DFT results

* tetragonal germanium oxide (GeO2) in P41212: r2SCAN+rVV10 volume per atom 14.0 Å³/atom; vs observed: GeO2 (P42/mnm): volume = 9.26 Å³/atom (diffraction)
* cubic perovskite lead metagermanate: PBE volume per atom 11.8 Å³/atom; vs observed: PbGeO3 (R-3): volume = 17.08 Å³/atom (293 K, diffraction)
* monoclinic Na2Bi2Al3F17 in C2/m: r2SCAN+rVV10 volume per atom 12.3 Å³/atom
* tetragonal KRh2P2 in I4/mmm: r2SCAN+rVV10 volume per atom 19.6 Å³/atom; vs observed: volume = 19.59 Å³/atom (diffraction)
* BaCrSi2O6 in P4/mmm: r2SCAN+U volume per atom 14.5 Å³/atom
* orthorhombic BeClF in Cmc21: r2SCAN volume per atom 17.2 Å³/atom
* alpha-gadolinium(III) sulfide: HSE06 volume per atom 22.2 Å³/atom; vs observed: volume = 22.06 Å³/atom (293 K, diffraction)
* tetragonal Bi3O3ClF2 in P4/nmm: PBE volume per atom 17.3 Å³/atom
* tetragonal Ra2CoNbO6 in I4/mmm: r2SCAN+U volume per atom 14.0 Å³/atom
* tetragonal Mn6FeIr3 in I41md: r2SCAN volume per atom 13.6 Å³/atom
* tetragonal AgIn5Po8 in P-4: r2SCAN+rVV10 volume per atom 37.4 Å³/atom
* tetragonal ThNiAl3 in I4mm: r2SCAN volume per atom 18.5 Å³/atom
* hexagonal dimercury dichloride (HgCl) in P62: r2SCAN+rVV10 volume per atom 26.8 Å³/atom; vs observed: HgCl (I4/mmm): volume = 27.35 Å³/atom (diffraction)
* SbBrCl2 in P21/m: r2SCAN+rVV10 volume per atom 30.7 Å³/atom
* tetragonal RbCdBrCl2 in P4/mbm: PBEsol volume per atom 28.3 Å³/atom
* monoclinic Pd3S4Br2 in C2/m: optB86b-vdW volume per atom 21.5 Å³/atom
* tetragonal Mg6Ti8Nb4N17 in I41/a: r2SCAN volume per atom 10.1 Å³/atom
* orthorhombic Ag2EuSiSe4 in I222: r2SCAN+rVV10 volume per atom 24.1 Å³/atom
* tetragonal Mg3Hg2Se5 in I-4m2: HSEsol volume per atom 26.9 Å³/atom
* orthorhombic CaBi2 in Cmcm: r2SCAN volume per atom 31.2 Å³/atom; vs observed: volume = 30.82 Å³/atom (diffraction)
* trigonal Hf3Zr5N in P3m1: r2SCAN volume per atom 20.9 Å³/atom
* rhombohedral Ca3Cu7Al2 in R-3m: r2SCAN volume per atom 16.5 Å³/atom
* cubic HfAuGa in F-43m: PBE volume per atom 20.6 Å³/atom
* orthorhombic NaBaPd in Cmcm, spin-unpolarized: r2SCAN+rVV10 volume per atom 33.1 Å³/atom